Calculated properties

According to DD-RSH-CAM, Nb substituting for Si (site 2 of 4) in SiO2 [P1] (5% Nb) has a calculated E$_{gap}$ (HOMO-LUMO) of 6.919 eV and a total magnetization of the cell of 1 μB.
According to HSE06, a (100) slab of FeCo$_5$Ni$_{12}$ intermetallic [#65] (film thickness 10.4 Å) has a calculated electronic band gap of 0.0 eV.
At the HISS level, a (10$\bar{1}$0) slab of W$_6$Ag intermetallic [#148] (film thickness 3.4 Å) shows a vacuum work function of 4.8 eV.
According to HISS, the neutral point defect Va$_{\mathrm{Ni}}$ in Ta$_2$V$_3$Ni intermetallic [#166] (supercell of 24 atoms) has a density of states N(E) averaged over approximately E$_F$ ± 0.4 eV of 0.782 states/eV per atom.
According to PBEsol, Ag substituting for In in DyCu4In [F-43m] (1 in 4) (remark: doubtful: the run may have ended in a false, metastable or unconverged electronic or spin state) has a density of states N(E) averaged over approximately E$_F$ ± 0.4 eV of 1.231 states/eV per atom, a spin polarization ratio near the Fermi energy of -69.70 %, a total magnetization of the cell of 19.28 μB and a largest local spin magnetic moment μ$_{spin}$ of 4.749 μB.
According to PET-OMat-S (machine-learned potential), the hafnium niobium cobalt germanide HfNbCoGe$_2$ [#12] has an enthalpy of formation of -0.5 eV/atom.
At the HSE06 level, the (100) surface of CaAuCuGe2 [I-4m2] (6.3 Å film) (remark: doubtful: it includes the strain energy of another functional's geometry) shows an E$_{surf}$ of 1.0 J/m2.
At the LDA level, calcium peroxide [#205] (remark: doubtful: it includes the strain energy of another functional's geometry) shows an enthalpy of formation of -2.3 eV/atom. In experiments on CaO2 (CaC2 type, I4/mmm), the formation enthalpy is -157.5 kcal/mol (298 K).
According to TASK, the lanthanum aluminum niobium oxide LaAlNb$_2$O$_8$ [#3] (remark: doubtful) has an effective mass of electrons of 4.41 m0.
At the PBEsol level, the (10-10) surface of Sc3Zn4Si2 [P-62m] (16.7 Å film) shows a density of states N(E) averaged over approximately E$_F$ ± 0.2 eV of 0.392 states/eV per atom.
At the HSEsol level, the scandium zirconium oxide Sc$_3$ZrO [#8] shows a density of states N(E) averaged over approximately E$_F$ ± 0.4 eV of 0.774 states/eV per atom.
According to AK13, I substituting for Te (site 1 of 3) in Cd8SSe2Te5 [Pmm2] (1 in 10) has a calculated widest DOS gap near the Fermi level E$_F$ of 1.637 eV and a calculated E$_{gap}$ (HOMO-LUMO) of 0.000 eV.
According to HSE06, a (100) slab of strontium ruthenium rhodium phosphide SrRuRhP$_2$ [#119] (film thickness 5.9 Å) has a calculated electronic band gap of 0.0 eV.
At the optB88-vdW level, Co$_2$NiCuAl$_4$ intermetallic [#25] shows a density of states N(E) averaged over approximately E$_F$ ± 0.4 eV of 0.410 states/eV per atom.
According to PBEsol, a (110) slab of Pt$_4$NiAg intermetallic [#123] (film thickness 7.8 Å) has a mean distance to the closest neighbouring atom of 2.634 Å, a film thickness t from the outermost nuclear positions of 6.123 Å and a minimum interatomic distance of 2.523 Å.
At the PET-OMat-S (machine-learned potential) level, a neutral Pt vacancy in MgScRhPt [F-43m] (32-atom cell, from the pure elements) shows a formation energy of 2.5 eV.
At the r²SCAN level, K2HfH2F4 [Amm2] shows an enthalpy of formation of -2.6 eV/atom.
According to HSE06, AlB2-type MgB2 [P6/mmm] has a density of states N(E) averaged over approximately E$_F$ ± 0.4 eV of 0.178 states/eV per atom.
According to r²SCAN, K2AuCoO4 [Pm] has a largest local spin magnetic moment μ$_{spin}$ of 1.628 μB.
According to LDA, the (100) surface of VAu3 [P4/nmm] (7.8 Å film) (remark: doubtful: it includes the strain energy of another functional's geometry) has an E$_{surf}$ of 1.9 J/m2.
According to vdW-DF-cx, the neutral point defect Nb$_{\mathrm{i}}$ in niobium tungsten vanadium sulfide NbWV$_2$S$_8$ [#25] (24-site supercell, all Δμ = 0 relative to the elemental phases) (remark: doubtful: it includes the strain energy of another functional's geometry) has a formation energy of -2.2 eV.
At the LDA level, the point defect As$_{\mathrm{Si}}$ in D88 Si$_3$Zr$_5$ (1 out of 12) shows a density of states N(E) averaged over approximately E$_F$ ± 0.4 eV of 0.557 states/eV per atom.
According to r²SCAN, a neutral Hf vacancy (site 2 of 2) in HfTaNbN3 [P3m1] (48-atom cell) has a density of states N(E) averaged over approximately E$_F$ ± 0.4 eV of 0.251 states/eV per atom.
According to PBEsol, Al$_2$In$_3$N$_2$P$_3$ [#44] has a shear modulus (VRH average) of 43.22 GPa, an E$_{VRH}$ of 113.0 GPa, a Poisson's ratio (Voigt–Reuss–Hill average) of 0.307, a Vickers hardness (empirical model) of 6.526 GPa and an aggregate compressional wave velocity V$_P$ of 5.824 km/s.
At the PET-OMAD-S (machine-learned potential) level, Ba$_4$CuPt$_7$ intermetallic [#10] (well-separated dopants) shows a pair binding energy (negative = bound) of -0.004 eV.
At the PBEsol level, a (101) slab of Ag$_4$Cu intermetallic [#87] (film thickness 10.0 Å) (remark: doubtful) shows a density of states N(E) averaged over approximately E$_F$ ± 0.2 eV of 0.326 states/eV per atom.
At the rev-vdW-DF2 level, a sheet of HfTaSe [P4/nmm] (2 layers) shows a density of states N(E) averaged over approximately E$_F$ ± 0.2 eV of 0.614 states/eV per atom.
At the HSE06 level, the cobalt gallium tin germanide Co$_3$Ga$_2$SnGe [#15] (remark: doubtful: it includes the strain energy of another functional's geometry) shows an enthalpy of formation of 0.0 eV/atom.
At the r²SCAN level, a (100) surface slab of vanadium nitride V$_4$N$_3$ (ca. 8 Å thick) shows a density of states N(E) averaged over approximately E$_F$ ± 0.2 eV of 0.661 states/eV per atom.
At the PBEsol level, a (100) surface slab of CoPt$_2$Ni$_4$ intermetallic (thickness ≈ 8 Å, indices referred to the ordered cell, Au substituted for the outermost Pt) shows a vacuum work function of 5.1 eV.
According to r²SCAN, Ba$_2$CaZn$_{11}$ intermetallic [#71] (remark: doubtful: the cells may differ in a second way, such as a distortion that only some of them made, so their differences needn't come from the stated change) has a K$_0$ of 43 GPa.
At the M06-SX level, the point defect Ti$_{\mathrm{Si}}$ in hexagonal diamond silicon [#194] (1 out of 36) shows a calculated widest DOS gap near the Fermi level E$_F$ of 0.970 eV and a calculated E$_{gap}$ (HOMO-LUMO) of 0.970 eV. In experiments on undoped Si (4-layer polytype, P63/mmc), the band gap is 1.2 eV (optical transmission).